First-principles data

EAM (force field) run on Ag3Cu (space group P-6m2, #187), (11-20)-oriented surface, 7.0 Å film (remark: doubtful: the cells may differ in a second way, such as a distortion that only some of them made, so their differences needn't come from the stated change) finished: surface energy σ = 1.1 J m-2
DFT (PBEsol) run on CdGa5Al5O16 (space group Cm) finished: bulk modulus B0 = 185 GPa
hybrid DFT (HSE06) run on Zr5MoRh4 (space group P4/mmm), (110) surface, 9.3 Å film (remark: doubtful) finished: average DOS within approximately ±0.2 eV of the Fermi level = 0.491 states/eV per atom
DFT (r2SCAN) run on Ir5Pt3Ni2 (space group Cm) finished: magnetization M = 0.2 μ_B/atom
DFT (PBEsol) run on MgLa3Al, (001) thin film, about 11 Å thick ({110} on the underlying tetragonal axes), with Lu for the outermost La finished: average DOS within approximately ±0.2 eV of the Fermi level = 1.073 states/eV per atom
r2SCAN0 run on Co3RhAs4P4 (space group P1, #1) finished: computed Eg = 1.5 eV
LDA+U run on K2VCl3F (space group Immm, #71), (010)-oriented surface, 12.2 Å film (remark: not the ground state) finished: magnetization M = 0.4 μ_B/atom
DFT (LDA) run on Ca2MgPt7P3 (space group I-4m2, #119), neutral vacancy on the platinum sublattice (V_Pt) (site 2 of 4), 26-atom cell finished: average DOS within approximately ±0.4 eV of the Fermi level = 0.351 states/eV per atom
DFT (PBEsol) run on ordered Ba0.5Sr0.5Te (space group R3m, #160), neutral vacancy on the strontium sublattice (V_Sr), 28-atom cell (remark: doubtful) finished: total spin magnetic moment of the cell = 0.216 Bohr magnetons, maximum local spin moment = 0.030 Bohr magnetons
DFT (PBEsol) run on ordered Mg0.5Zn0.5O (space group P3m1, #156), neutral helium interstitial (He_i), 36-atom cell, from the pure elements finished: energy of formation = 1.0 eV
hybrid DFT (HSE06) run on h-BN (space group P63/mmc), sheet, 3 layers finished: computed min. direct gap = 6.126 eV [experiment: BN (hexagonal (layered), P63/mmc): smallest direct gap 6.42 eV (film, 300 K, photocurrent excitation spectroscopy)]
DFT (PBEsol) run on In7P3As4 (space group R3, #146), arsenic-site tin (Sn_As) (site 2 of 2), 1 in 8 (remark: doubtful) finished: substitution energy = 1.4 eV